Within LDA, nichromite (nickel(II) chromite) is found to have a net magnetization of 0.57 μ_B/atom. Experimentally, it has a saturation moment per atom of 0.043 μB (spinel).

magnesium metagermanate ilmenite (under uniaxial strain of +1.5% in the [11-20] direction) was studied in HSE06@PBE, where its computed smallest direct gap equals 5.989 eV. When unstrained MgGeO3 (Pbca) is measured, the optical gap is 5.68 eV (polycrystal, 295 K, diffuse reflectance).

Hg3S2Te (No. 156) was studied in Stillinger-Weber (force field) (remark: without LO-TO splitting), where its highest optical phonon frequency at Γ equals 338 cm-1.

FePtPdNi (P2/m) (+1.5% uniaxial strain along [100]) was studied in PET-OMat-S (machine-learned potential), where its V/N equals 13.2 Å³/atom.